Computed values

CuAu-ordered InGaSb2 in P-4m2 by DFT (PBEsol) -> lattice constant a 4.462 Å, cell parameter along the c axis 6.318 Å, density 5.649 g cm⁻³, average nearest-neighbor distance ⟨dNN⟩ 2.704 Å
Li2Ba2Cd3Sn3 in No. 8, (100) plane strained biaxially by -0.75% by DFT (PBEsol) (remark: doubtful: the k-mesh, or the interpolation on it, may be too coarse) -> lattice constant a 12.91 Å, cell parameter along the b axis 4.727 Å, cell parameter along the c axis 9.394 Å, density 6.117 g cm⁻³, average nearest-neighbor distance ⟨dNN⟩ 2.903 Å, shortest Sn–neighbor distance in the first coordination shell 2.689 Å
D022 VNi3 by DFT (PBE) -> lattice constant a 3.528 Å, cell parameter along the c axis 7.217 Å, density 8.393 g cm⁻³, average nearest-neighbor distance ⟨dNN⟩ 2.495 Å, shortest Ni–neighbor distance in the first coordination shell 2.495 Å, longest Ni–neighbour distance in the first coordination sphere 2.523 Å [experiment: a = 3.542, c = 7.173 Å (D022)]
SrBi2Ni2O7 in No. 5 by PBE+U -> lattice constant a 9.777 Å, cell parameter along the b axis 5.410 Å, cell parameter along the c axis 8.358 Å, angle β between the conventional lattice vectors a and c 112.8 deg
ZrSnS2Se2 in No. 10, (100) plane strained biaxially by +3% by PBE+D3(BJ) -> lattice constant a 5.733 Å, cell parameter along the b axis 3.808 Å, cell parameter along the c axis 6.676 Å, density 4.925 g cm⁻³, average nearest-neighbor distance ⟨dNN⟩ 2.640 Å, shortest Se–neighbor distance in the first coordination shell 2.703 Å
SmMnCu4In in Pnma by DFT (PBE) -> lattice constant a 8.458 Å, cell parameter along the b axis 5.034 Å, cell parameter along the c axis 10.80 Å
Na3Ag2Cl5 in No. 12, uniaxially strained by -0.75% along [001] by DFT (PBE) -> lattice constant a 13.13 Å, cell parameter along the b axis 4.037 Å, cell parameter along the c axis 9.718 Å, density 3.408 g cm⁻³, average nearest-neighbor distance ⟨dNN⟩ 2.813 Å, shortest Ag–neighbor distance in the first coordination shell 2.813 Å
AlB5N6 in P-6m2 by PBE+D3(BJ) -> lattice constant a 2.644 Å, cell parameter along the c axis 19.66 Å, density 2.302 g cm⁻³, average nearest-neighbor distance ⟨dNN⟩ 1.527 Å
EuPt4B in No. 191 by PBE+U -> lattice constant a 5.566 Å, cell parameter along the c axis 7.580 Å [experiment: a = 5.617, c = 7.44 Å (293 K, diffraction)]
ErNi4B4 in No. 86 by DFT (PBE) -> lattice constant a 7.022 Å, cell parameter along the c axis 3.802 Å
HfTi3N4 in C2/m by DFT (PBEsol) -> lattice constant a 10.05 Å, cell parameter along the b axis 3.039 Å, cell parameter along the c axis 10.51 Å, density 7.946 g cm⁻³, average nearest-neighbor distance ⟨dNN⟩ 2.098 Å, angle β between the conventional lattice vectors a and c 99.94 deg
B20 cobalt monosilicide in No. 198 by DFT (PBEsol) -> lattice constant a 4.386 Å, density 6.849 g cm⁻³, average nearest-neighbor distance ⟨dNN⟩ 2.298 Å, shortest Co–neighbor distance in the first coordination shell 2.298 Å, longest Co–neighbour distance in the first coordination sphere 2.698 Å [experiment: a = 4.44 Å (FeSi type (B20)), density = 6.6 g/cm³ (cubic)]